{"compound": "triclinic V3FeBaO10", "space_group": "P-1", "method": "PBE+U", "lattice constant a [Å]": 6.254, "lattice constant b [Å]": 7.427, "lattice constant c [Å]": 9.615}
{"compound": "hexagonal Ga6CuIr", "space_group": "P-6m2", "system": "at 4 GPa", "method": "PBEsol", "lattice constant a [Å]": 4.303, "lattice constant c [Å]": 7.688, "density [g/cm³]": 9.079, "mean distance to the nearest neighbour [Å]": 2.498, "mean distance from the Cu site to its 11 nearest neighbours [Å]": 2.660}
{"compound": "orthorhombic LaKSi4", "space_group": "Pmmm", "system": "+3% biaxial strain in the (100) plane", "method": "PBE", "lattice constant a [Å]": 3.925, "lattice constant b [Å]": 4.818, "lattice constant c [Å]": 7.629, "density [g/cm³]": 3.342, "mean distance to the nearest neighbour [Å]": 2.683, "shortest distance from La to its first shell of neighbours [Å]": 3.321}
{"compound": "PbCdSSe", "space_group": "P4/mmm", "method": "r²SCAN", "lattice constant a [Å]": 4.103, "lattice constant c [Å]": 5.920, "density [g/cm³]": 7.174, "mean distance to the nearest neighbour [Å]": 2.901}
{"compound": "tetragonal PbSnBa2O6", "space_group": "P4/mmm", "system": "at 5 GPa", "method": "PBEsol", "lattice constant a [Å]": 4.162, "lattice constant c [Å]": 8.334, "density [g/cm³]": 8.011, "mean distance to the nearest neighbour [Å]": 2.229, "shortest distance from Ba to its first shell of neighbours [Å]": 2.913, "longest distance from Ba to its first shell of neighbours [Å]": 2.977}
{"compound": "tetragonal HfAl2BaO6", "space_group": "P4/mmm", "system": "at 5 GPa", "method": "r²SCAN", "lattice constant a [Å]": 3.714, "lattice constant c [Å]": 7.386, "density [g/cm³]": 7.592, "mean distance to the nearest neighbour [Å]": 1.980, "shortest distance from Ba to its first shell of neighbours [Å]": 2.626, "longest distance from Ba to its first shell of neighbours [Å]": 2.825}
{"compound": "rock salt yttrium antimonide", "space_group": "Fm-3m", "system": "at 4 GPa", "method": "PBEsol", "lattice constant a [Å]": 6.007, "density [g/cm³]": 6.456, "mean distance to the nearest neighbour [Å]": 3.003, "shortest distance from Y to its first shell of neighbours [Å]": 3.003, "longest distance from Y to its first shell of neighbours [Å]": 3.003, "change in volume [%]": -5.355, "lab value": "YSb (Fm-3m) at ambient pressure: a = 6.165 Å (single crystal, 293 K, single-crystal X-ray diffraction), density = 5.97 g/cm³ (298 K)"}
{"compound": "B2PSb", "space_group": "R3m", "system": "at 8 GPa", "method": "r²SCAN", "lattice constant a [Å]": 3.402, "lattice constant c [Å]": 16.77, "density [g/cm³]": 5.169, "mean distance to the nearest neighbour [Å]": 1.999, "mean distance from the B site to its 4 nearest neighbours [Å]": 2.090}
{"compound": "monoclinic In3ScN4", "space_group": "Cm", "system": "+2.4% biaxial strain in the (001) plane", "method": "PBEsol", "lattice constant a [Å]": 13.11, "lattice constant b [Å]": 3.617, "lattice constant c [Å]": 6.017, "density [g/cm³]": 5.964, "mean distance to the nearest neighbour [Å]": 2.140, "shortest distance from Sc to its first shell of neighbours [Å]": 2.113}
{"compound": "orthorhombic Cr2CaP2O10", "space_group": "Fddd", "method": "PBE+U", "lattice constant a [Å]": 7.250, "lattice constant b [Å]": 11.65, "lattice constant c [Å]": 15.90}
{"compound": "hexagonal AlIn2ScO6", "space_group": "P-6m2", "method": "PBE", "lattice constant a [Å]": 3.392, "lattice constant c [Å]": 12.28, "density [g/cm³]": 5.396, "mean distance to the nearest neighbour [Å]": 2.021}
{"compound": "hexagonal sodium antimonide", "system": "+1.6% biaxial strain in the (0001) plane", "method": "PBEsol", "lattice constant a [Å]": 5.401, "lattice constant c [Å]": 9.428, "density [g/cm³]": 2.660, "mean distance to the nearest neighbour [Å]": 3.124, "shortest distance from Sb to its first shell of neighbours [Å]": 3.118, "longest distance from Sb to its first shell of neighbours [Å]": 3.497, "lab value": "unstrained Na3Sb (Na3As type, P63/mmc): density = 2.67 g/cm³; unstrained Na3Sb (α, hexagonal, P63/mmc): a = 5.36, c = 9.5 Å"}
{"compound": "MgPb2TeO6", "space_group": "Fm-3m", "method": "PBE", "lattice constant a [Å]": 8.073, "density [g/cm³]": 8.361, "mean distance to the nearest neighbour [Å]": 2.142, "lab value": "a = 7.998 Å (diffraction)"}
{"compound": "hexagonal Al3Zr2C4", "space_group": "P6_3/mmc", "method": "PBE", "lattice constant a [Å]": 3.357, "lattice constant c [Å]": 22.29, "density [g/cm³]": 4.754, "mean distance to the nearest neighbour [Å]": 2.117, "shortest distance from Al to its first shell of neighbours [Å]": 1.938, "longest distance from Al to its first shell of neighbours [Å]": 2.058, "lab value": "Al3Zr2C4 (P63/mmc): a = 3.34 Å (film, in-plane X-ray diffraction); Al3Zr2C4 (P63mc): density = 4.73 g/cm³ (ceramic)"}
{"compound": "orthorhombic ZrSi3C2Ge2", "space_group": "Cmm2", "system": "at 5 GPa", "method": "r²SCAN", "lattice constant a [Å]": 6.093, "lattice constant b [Å]": 7.420, "lattice constant c [Å]": 5.509, "density [g/cm³]": 4.597, "mean distance to the nearest neighbour [Å]": 2.038, "mean distance from the Zr site to its 4 nearest neighbours [Å]": 2.419}
{"compound": "monoclinic InAl2Ni", "space_group": "P2/m", "system": "+1.2% biaxial strain in the (001) plane", "method": "PBE", "lattice constant a [Å]": 5.353, "lattice constant b [Å]": 3.076, "lattice constant c [Å]": 8.560, "density [g/cm³]": 5.479, "mean distance to the nearest neighbour [Å]": 2.637, "shortest distance from In to its first shell of neighbours [Å]": 2.606}
{"compound": "SnSiO4", "space_group": "P2", "system": "-1.2% biaxial strain in the (100) plane", "method": "PBEsol", "lattice constant a [Å]": 5.786, "lattice constant b [Å]": 5.207, "lattice constant c [Å]": 8.298, "density [g/cm³]": 4.239, "mean distance to the nearest neighbour [Å]": 1.721, "shortest distance from Si to its first shell of neighbours [Å]": 1.626}
{"compound": "tetragonal ZnFe2LiAs2", "space_group": "P4mm", "system": "-1% uniaxial strain along [001]", "method": "PBE", "lattice constant a [Å]": 3.890, "lattice constant c [Å]": 5.661, "density [g/cm³]": 6.471, "mean distance to the nearest neighbour [Å]": 2.410, "shortest distance from Fe to its first shell of neighbours [Å]": 2.343, "longest distance from Fe to its first shell of neighbours [Å]": 2.751}
{"compound": "tetragonal Ni2LaP2", "space_group": "I4/mmm", "method": "PBEsol", "lattice constant a [Å]": 3.961, "lattice constant c [Å]": 9.503, "density [g/cm³]": 7.089, "mean distance to the nearest neighbour [Å]": 2.439, "lab value": "a = 4.014, c = 9.647 Å (room-temperature powder XRD)"}
{"compound": "monoclinic Sn4Ni3", "space_group": "C2/m", "method": "PBEsol", "lattice constant a [Å]": 12.10, "lattice constant b [Å]": 4.033, "lattice constant c [Å]": 5.180, "density [g/cm³]": 8.868, "mean distance to the nearest neighbour [Å]": 2.568, "β of the conventional cell [°]": 105.2, "lab value": "a = 12.214, b = 4.06, c = 5.219 Å (diffraction, on the paper's own axes), density = 8.65 g/cm³ (298 K)"}
{"compound": "W3VS7Se", "space_group": "P3m1", "method": "PBE+D3(BJ)", "lattice constant a [Å]": 3.167, "lattice constant c [Å]": 24.07, "density [g/cm³]": 7.194, "mean distance to the nearest neighbour [Å]": 2.402, "shortest distance from S to its first shell of neighbours [Å]": 2.347, "longest distance from S to its first shell of neighbours [Å]": 2.409}
{"compound": "hexagonal MoSeTe", "space_group": "P6_3mc", "system": "+1.5% biaxial strain in the (0001) plane", "method": "rev-vdW-DF2", "lattice constant a [Å]": 3.476, "lattice constant c [Å]": 13.44, "density [g/cm³]": 7.144, "mean distance to the nearest neighbour [Å]": 2.623, "shortest distance from Se to its first shell of neighbours [Å]": 2.565, "longest distance from Se to its first shell of neighbours [Å]": 2.565}
{"compound": "MgZnGe2O6", "space_group": "R3", "system": "+4.5% biaxial strain in the (0001) plane", "method": "PBEsol", "lattice constant a [Å]": 5.193, "lattice constant c [Å]": 13.45, "density [g/cm³]": 5.248, "mean distance to the nearest neighbour [Å]": 1.952, "shortest distance from Zn to its first shell of neighbours [Å]": 2.028, "longest distance from Zn to its first shell of neighbours [Å]": 2.028}
{"compound": "rhombohedral Ni2TiBaSb2", "space_group": "R3m", "system": "+1% uniaxial strain along [0001]", "method": "PBEsol", "lattice constant a [Å]": 4.249, "lattice constant c [Å]": 25.40, "density [g/cm³]": 6.851, "mean distance to the nearest neighbour [Å]": 2.557, "shortest distance from Ni to its first shell of neighbours [Å]": 2.265, "longest distance from Ni to its first shell of neighbours [Å]": 2.604}